Calculated properties

| Crystal | Space group | Method | V/N [Å³ per atom] | measured |
|---|---|---|---|---|
| Ni (nickel) | I4/mmm | MEAM (force field) | 11.0 | Ni (Fm-3m): volume = 10.94 Å³/atom (diffraction) |